Computed values

When C₈H₆Br₄ (P1̄) (at 4 GPa) is calculated with HSE06+D3, the unit-cell parameter a is 4.000 Å, the cell length b is 6.973 Å, the c-axis length is 8.243 Å, the density is 3.174 g/cc, the average distance from each atom to its closest neighbor is 1.333 Å and the shortest C–X distance (X in the first shell) is 1.080 Å. Experimentally, C8H6Br4 (P-1) has a = 4.354, b = 7.367, c = 8.714 Å (single crystal, 100 K, single-crystal X-ray diffraction, on the paper's own axes). We ran r2SCAN on Mg4Sn3 (Immm) (at 2 GPa) (remark: doubtful: the k-mesh, or the interpolation on it, may be too coarse) and found that its unit-cell parameter a is 3.231 Å, its cell length b is 4.285 Å, its c-axis length is 22.67 Å, its shortest Mg–X distance (X in the first shell) is 3.047 Å and its d_max from Mg to its first coordination shell is 3.292 Å. When AlCr₈ (I4/mmm) (+1% uniaxial strain along [001]) is calculated with r2SCAN, the unit-cell parameter a is 8.546 Å, the c-axis length is 2.858 Å, the density is 7.048 g/cc, the average distance from each atom to its closest neighbor is 2.410 Å, the shortest Cr–X distance (X in the first shell) is 2.322 Å and the d_max from Cr to its first coordination shell is 2.979 Å. We ran r2SCAN on Ag₂S (Cmcm) and found that its unit-cell parameter a is 4.745 Å, its cell length b is 6.987 Å, its c-axis length is 7.395 Å, its density is 6.713 g/cc and its average distance from each atom to its closest neighbor is 2.443 Å. Measurements on Ag2S (argentite) find a density of 7.04 g/cm³ (given as specific gravity, natural mineral). We ran HSE06+D3 on CHI₃ (P6₃) (at 3 GPa) and found that its unit-cell parameter a is 6.470 Å, its c-axis length is 6.913 Å, its density is 5.218 g/cc, its average distance from each atom to its closest neighbor is 1.704 Å and its d_avg (I site to first-shell neighbours) is 2.116 Å. We ran PBEsol on CrSb₂ (Pnn2) (+2% uniaxial strain along [100]) and found that its unit-cell parameter a is 6.065 Å, its cell length b is 6.757 Å, its c-axis length is 3.233 Å, its density is 7.407 g/cc, its average distance from each atom to its closest neighbor is 2.665 Å and its shortest Cr–X distance (X in the first shell) is 2.665 Å. As measured, unstrained CrSb2 (loellingite, Pnnm) has a density of 7.24 g/cm³. We ran HSE06 on ScBiO4 (Cmmm) and found that its unit-cell parameter a is 6.720 Å, its cell length b is 6.988 Å, its c-axis length is 3.271 Å, its density is 6.874 g/cc, its average distance from each atom to its closest neighbor is 2.080 Å and its shortest O–X distance (X in the first shell) is 2.045 Å. We ran r2SCAN on AlB2-type MoB₂ (-3% biaxial strain in the (11-20) plane) and found that its unit-cell parameter a is 2.965 Å, its c-axis length is 3.225 Å, its density is 7.763 g/cc, its average distance from each atom to its closest neighbor is 1.911 Å, its shortest Mo–X distance (X in the first shell) is 2.332 Å and its d_max from Mo to its first coordination shell is 2.385 Å. In experiments on unstrained MoB2 (AlB2 type, P6/mmm), the density is 7780 kg/m³. In experiments on unstrained MoB2 (hexagonal, P6/mmm), a = 3, c = 3.1 Å. When TlHoSe₂ (R3̄m) is calculated with PBEsol, the unit-cell parameter a is 4.120 Å, the c-axis length is 22.46 Å, the density is 7.956 g/cc and the average distance from each atom to its closest neighbor is 2.940 Å. Experiment gives it a = 4.17, c = 23.16 Å (α-NaFeO2 type). Experiment gives TlHoSe2 (monoclinic) a density of 7.4 g/cm³ (X-ray). When WMoRuCo5 (C2) (-1.6% uniaxial strain along [010]) is calculated with r2SCAN, the unit-cell parameter a is 9.713 Å, the cell length b is 8.761 Å, the c-axis length is 6.601 Å, the density is 12.06 g/cc, the average distance from each atom to its closest neighbor is 2.475 Å and the shortest Ru–X distance (X in the first shell) is 2.464 Å. When In₃BP₄ (Imm2) (-2.4% biaxial strain in the (001) plane) is calculated with r2SCAN, the unit-cell parameter a is 3.733 Å, the cell length b is 11.66 Å, the c-axis length is 8.200 Å, the density is 4.457 g/cc, the average distance from each atom to its closest neighbor is 2.283 Å and the shortest P–X distance (X in the first shell) is 1.791 Å. We ran r2SCAN on NaLi2CrO4 (I-42m) (at 10 GPa) and found that its unit-cell parameter a is 4.971 Å, its c-axis length is 6.236 Å, its density is 3.295 g/cc, its average distance from each atom to its closest neighbor is 1.826 Å, its shortest Li–X distance (X in the first shell) is 1.890 Å and its d_max from Li to its first coordination shell is 1.890 Å. We ran HSE06 on BeAs₂ (C2/c) (at 8 GPa) and found that its unit-cell parameter a is 10.36 Å, its cell length b is 10.36 Å, its c-axis length is 8.121 Å, its density is 5.114 g/cc, its average distance from each atom to its closest neighbor is 2.159 Å and its shortest Be–X distance (X in the first shell) is 2.137 Å. We ran PBEsol on Ga₂Os (Fddd) and found that its unit-cell parameter a is 4.713 Å, its cell length b is 8.212 Å, its c-axis length is 8.698 Å, its density is 13.01 g/cc and its average distance from each atom to its closest neighbor is 2.565 Å. We ran HSE06 on Yb₂O₂Te (P3̄m1) (at 3 GPa) and found that its unit-cell parameter a is 3.771 Å, its c-axis length is 7.010 Å, its density is 9.728 g/cc, its average distance from each atom to its closest neighbor is 2.368 Å and its ⟨d⟩ from the Te site to its 6 NNs is 3.058 Å. We ran r2SCAN+D3(BJ) on Si2HCl5 (P21/c) and found that its unit-cell parameter a is 7.173 Å, its cell length b is 12.42 Å, its c-axis length is 9.821 Å, its density is 1.863 g/cc, its average distance from each atom to its closest neighbor is 1.898 Å and its conventional unit-cell parameter β is 107.1 deg. When CrMo₂W₂N₅ (P3m1) (+0.75% uniaxial strain along [0001]) is calculated with r2SCAN, the unit-cell parameter a is 2.837 Å, the c-axis length is 14.14 Å, the density is 11.49 g/cc, the average distance from each atom to its closest neighbor is 2.141 Å, the shortest N–X distance (X in the first shell) is 2.067 Å and the d_max from N to its first coordination shell is 2.239 Å. When ZnNi₃Y₂Ge₄ (P4̄m2) (at 16 GPa) is calculated with r2SCAN, the unit-cell parameter a is 3.909 Å, the c-axis length is 9.572 Å, the density is 8.056 g/cc, the average distance from each atom to its closest neighbor is 2.421 Å, the shortest Ge–X distance (X in the first shell) is 2.236 Å and the d_max from Ge to its first coordination shell is 2.386 Å. We ran r2SCAN on InVHf₂ (P4/mmm) and found that its unit-cell parameter a is 3.388 Å, its c-axis length is 6.839 Å, its density is 11.06 g/cc and its average distance from each atom to its closest neighbor is 2.891 Å. We ran r2SCAN on Ta₂VScO₈ (P2) (+3% biaxial strain in the (001) plane) and found that its unit-cell parameter a is 4.865 Å, its cell length b is 5.832 Å, its c-axis length is 4.961 Å, its density is 6.911 g/cc, its average distance from each atom to its closest neighbor is 1.962 Å and its shortest O–X distance (X in the first shell) is 1.907 Å. When In3Ga4SbAs6 (R3m) (+1% biaxial strain in the (0001) plane) is calculated with r2SCAN, the unit-cell parameter a is 4.234 Å, the c-axis length is 71.65 Å, the density is 5.351 g/cc, the average distance from each atom to its closest neighbor is 2.514 Å, the shortest Sb–X distance (X in the first shell) is 2.617 Å and the d_max from Sb to its first coordination shell is 2.828 Å. We ran r2SCAN on Zn₅Cd₂S₄Se₃ (R3m) and found that its unit-cell parameter a is 3.974 Å, its c-axis length is 69.02 Å, its density is 4.838 g/cc and its average distance from each atom to its closest neighbor is 2.388 Å. When Cd₆S₅Se (R3m) (at 0.5 GPa) is calculated with r2SCAN, the unit-cell parameter a is 4.180 Å, the c-axis length is 61.39 Å, the density is 4.901 g/cc, the average distance from each atom to its closest neighbor is 2.549 Å, the shortest Se–X distance (X in the first shell) is 2.614 Å and the d_max from Se to its first coordination shell is 2.647 Å. When Al₅RuTi (P4/mmm) (-2% biaxial strain in the (001) plane) is calculated with r2SCAN, the unit-cell parameter a is 4.032 Å, the c-axis length is 6.718 Å, the density is 4.316 g/cc, the average distance from each atom to its closest neighbor is 2.556 Å, the shortest Ru–X distance (X in the first shell) is 2.455 Å and the d_max from Ru to its first coordination shell is 2.455 Å.